| Compound | Symmetry | Case | Theory | Remark | Computed minimum vertical band gap [eV] | expt. |
|---|---|---|---|---|---|---|
| lanthanum yttrium oxide (LaYO3) | No. 164 | - | DFT-PBE | - | 3.933 | - |
| Al5P2As3 | I-4m2 | (100) surface, 4.0 Å film | DFT (LDA) | - | 2.189 | - |
| ordered Cd0.5Zn0.5S(11-20) surface | No. 160 | 5.9 Å thin film | HSE06@PBE | - | 3.075 | - |
| titanium orthosilicate (TiSiO4) | No. 4 | - | DFT-HSE06 | - | 5.827 | - |
| Ga4Te2SeS | No. 6 | sheet, layer number N = 1 | HSE06@PBE | - | 2.114 | - |
| CdCl2-type cadmium bromide | - | - | PBE+D3(BJ) | - | 2.937 | band gap 4.5 eV |
| H4SnN2F2 | No. 12 | sheet, layer number N = 1 | DFT-r2SCAN | - | 4.362 | - |
| HgZnSeTe | P3m1 | (11-20) surface, 6.4 Å film | r2SCAN+D4 | - | 1.822 | - |
| In2AlAsSb2 | Imm2 | (010) surface, 19.8 Å film | HSE06@PBE | - | 0.826 | - |
| MoSSe | No. 8 | sheet, layer number N = 1 | HSE06@PBE | - | 2.228 | - |
| α-zirconium nitride bromide | - | sheet, 3 monolayers | r2SCAN+D3(BJ) | - | 2.227 | - |
| cristobalite silica | No. 92 | - | HSE06@PBE | - | 7.567 | SiO2 (P42/mnm): optical gap 8.75 eV (single crystal, 290 K, optical absorption threshold) |
| thortveitite (scandium disilicate) | - | (110) facet, 15.4 Å thin film | DFT-PBE | - | 4.061 | - |
| Ruddlesden-Popper barium orthoplumbate(001) surface | - | 13.3 Å thin film | PBE+D3 | - | 1.700 | - |
| GeBi2Te4 | No. 166 | sheet, 2 monolayers | DFT-PBEsol | - | 0.583 | bulk GeBi2Te4 (R-3m): band gap 0.23 eV |
| MoSi2-type Al2Fe | - | - | DFT-PBE | doubtful: the gap is so narrow that the bands may be crossed or inverted | 0.495 | - |